crystal  symmetry  case  theory  mean atomic volume [Å³ per atom]  lab value
PtSrP2  P2/m  -  HISS  21.6  -
ScFrS2  P63/mmc  -  r2SCAN  26.7  -
IrCoYGe2  I-4m2  -  r²SCAN-L  16.8  -
ordered Ba0.5Sr0.5InN  Imma  -  rev-vdW-DF2  23.0  -
TiSi3C4  Amm2  +0.75% uniaxial strain along [010]  PET-OMAD-S (machine-learned potential)  11.1  -
Al7P5Sb2  R3m  -  HSE06  22.8  -
AlZnBO4  I-4  at 12 GPa  r2SCAN  9.4  -
ordered In0.25Al0.75As  I-42m  -  PET-OMat-S (machine-learned potential)  24.9  -
InY3N  Pm-3m  -  HSE06  22.1  -
Ca3AsBr3  Pm-3m  -  PBEsol  28.8  -
Ir5ZrP  P4/mmm  -  PET-MAD-S 1.6 (machine-learned potential)  15.1  -
Sn5GeSi3C  Cm  -  HSE06  24.7  -
AlAgSe2  P3m1  -  PBEsol+D3(BJ)  20.2  AlAgSe2 (I-42d): volume 23.83 Å³/atom (diffraction)
Cs2PoCl6  Fm-3m  -  r2SCAN  33.6  -
Mg2SiO4  Fd-3m  -  LDA  9.2  volume 9.36 Å³/atom (diffraction)
ordered In0.25Ga0.25Al0.5N  C2/m  at 5 GPa  BEEF-vdW  9.7  -
ordered CsBaAs0.5Sb0.5  P4mm  -  PBEsol  46.8  -
Cd2MgSeTe2  P3m1  -  LDA  31.1  -
chalcopyrite GaAgSe2  -  +2.4% uniaxial strain along [110]  r2SCAN  25.0  unstrained GaAgSe2 (I-42d): volume 24.26 Å³/atom (diffraction)
CuNiMg2  Fm-3m  -  PBEsol  14.3  -
HfTe  P-6m2  -  LDA  22.2  -
zinc blende CdSe  -  -3% uniaxial strain along [111]  PBEsol  27.9  unstrained CdSe (P63mc): volume 28.05 Å³/atom (diffraction)
NaLi3HfS4  P-43m  -  PBEsol  23.9  -
V2Mg2O7  C2/m  -  HSE06  12.1  V2Mg2O7 (P-1): volume 12.13 Å³/atom (diffraction)